According to r2SCAN+rVV10, Te in P63mc has a volume per atom of 33.6 Å^3/atom. When Te (P3221) is measured, the volume is 33.77 Å³/atom (diffraction).
At the r²SCAN level, the scandium iron carbide Sc3FeC3 in Cmcm shows a volume per atom of 13.1 Å^3/atom.
At the r2SCAN+rVV10 level, C11H7BF9N3 in P2_1 shows a volume per atom of 10.2 Å^3/atom.
At the r²SCAN level, Cs4V2O3(SO4)4 in P-1 shows a volume per atom of 17.7 Å^3/atom.
According to r²SCAN, Ba6RhPdIn intermetallic in P312 has a volume per atom of 48.4 Å^3/atom.
At the r2SCAN+rVV10 level, the cesium copper uranium telluride CsCuUTe4 in P2_1/m shows a volume per atom of 33.3 Å^3/atom.
According to r²SCAN, ScZrFeCu in F-43m has a volume per atom of 16.6 Å^3/atom.
According to r2SCAN+rVV10, the francium sodium indium bromide Fr2NaInBr6 in Fm-3m has a volume per atom of 34.2 Å^3/atom.
According to r²SCAN, Hf3Rh4Cu intermetallic in Pmmm has a volume per atom of 16.0 Å^3/atom.
According to r2SCAN+U, the francium iron fluoride Fr3FeF6 in Fm-3m has a volume per atom of 22.4 Å^3/atom.
According to r²SCAN, La5Ag2Al intermetallic in I4/mcm has a volume per atom of 30.4 Å^3/atom.
According to r2SCAN+U, the potassium thallium neptunium bromide KTl2NpBr6 in P2_1/c has a volume per atom of 37.4 Å^3/atom.
At the r²SCAN level, Hf6ZnAl intermetallic in P4/mmm shows a volume per atom of 19.9 Å^3/atom.
At the r²SCAN level, LaMgCu5 intermetallic in Pnma shows a volume per atom of 16.0 Å^3/atom.
At the r2SCAN+rVV10 level, K6Br2Cl3F in C2/m shows a volume per atom of 30.0 Å^3/atom.
At the r2SCAN+rVV10 level, the sodium lithium bromide Na5LiBr6 in C2/m shows a volume per atom of 24.7 Å^3/atom.
At the r²SCAN level, zircon-type PaSiO4 shows a volume per atom of 13.1 Å^3/atom.
At the r2SCAN+rVV10 level, the thallium chromium tantalum selenide Tl2Cr2TaSe6 in C2/m shows a volume per atom of 25.0 Å^3/atom.
According to r²SCAN, PtSiBi in C2/m has a volume per atom of 21.4 Å^3/atom.
According to r²SCAN, ZnCm2Po2O6(SO4)2 in P-1 has a volume per atom of 14.1 Å^3/atom.
At the r2SCAN+rVV10 level, C20H14O4 in P-1 shows a volume per atom of 9.1 Å^3/atom.
According to r²SCAN, cubic perovskite sodium tantalate has a volume per atom of 12.3 Å^3/atom. When NaTaO3 (Pm-3m) is measured, the volume is 12.15 Å³/atom (diffraction).
At the r2SCAN+rVV10 level, KOsBr6 in R-3m shows a volume per atom of 30.7 Å^3/atom.
At the r²SCAN level, LaPdZn2Al intermetallic in Imm2 shows a volume per atom of 19.7 Å^3/atom.
At the r2SCAN+rVV10 level, PbIn2I2Br2 in C2/m shows a volume per atom of 37.3 Å^3/atom.
According to r²SCAN, the sodium yttrium tin sulfide Na2Y2SnS6 in C2/m has a volume per atom of 24.1 Å^3/atom.
According to r²SCAN, the calcium copper beryllium phosphide Ca2CuBe2P3 in P6_3/mmc has a volume per atom of 17.1 Å^3/atom.
According to r²SCAN, SrZnOSe in Pnma has a volume per atom of 21.0 Å^3/atom.
According to r²SCAN, Pd4Pt4Al intermetallic in I4/mmm has a volume per atom of 14.8 Å^3/atom.
According to r²SCAN, Ru3Ir intermetallic in Pmm2 has a volume per atom of 13.7 Å^3/atom.
According to r²SCAN, the hafnium rhodium carbide Hf3RhC in Cmcm has a volume per atom of 16.7 Å^3/atom.
According to r2SCAN+rVV10, Lu2SnAt2 in R-3m has a volume per atom of 34.8 Å^3/atom.